Computed values

formula  space group  system  theory  remark  result  observed
Ba1 Ca1 O6 Zr2  P4/mmm  -  DFT-PBEsol  -  computed band-gap energy 3.19 eV  -
cubic ZrO<sub>2</sub>  Fm-3m  -  MACE-MPA-0 (machine-learned potential)  -  average volume per atom 11.4 Å³ per atom  volume 11.34 Å³/atom (diffraction)
Nb3 S6 Se2 Sn1  -  2D sheet, +3% in-plane biaxial strain  DFT-PBE  -  strain energy E<sub>s</sub> 15.41 meV per atom; average in-plane stress (tensile positive) 2.105 N/m  -
C1 Mo1  P6<sub>3</sub>/mmc  -  SevenNet-l3i5 (machine-learned potential)  -  ΔE<sub>f</sub> -0.01 eV per atom  C1 Mo1 (phase not stated): formation enthalpy -8.368 kJ/mol (298 K)
Nb1 S8 V1 W2  Pmm2  +1% strain applied along the [100] axis  PBE+D3(BJ)  -  average volume per atom 17.6 Å³ per atom  -
Cu1 O2 Sn1  P4mm  -  r²SCAN+rVV10  doubtful: two programs disagree under rev-vdW-DF2  electronic density of states near the Fermi level (within about 0.2 eV) 0.301 states/eV per atom; average band velocity magnitude at E<sub>F</sub> 4.319 10⁵ m/s  -
Nb1 O6 Sr2 Ti1  P4/mmm  +2% strain applied along the [001] axis  DFT-PBEsol  -  electronic density of states near the Fermi level (within about 0.2 eV) 0.192 states/eV per atom; strain energy E<sub>s</sub> 4.771 meV per atom; longitudinal stress in uniaxial tension (+) or compression (−) 5.842 GPa  -
Sr2ZrSnO6  I4/m  -  SevenNet-l3i5 (machine-learned potential)  -  ΔE<sub>f</sub> -2.74 eV per atom  -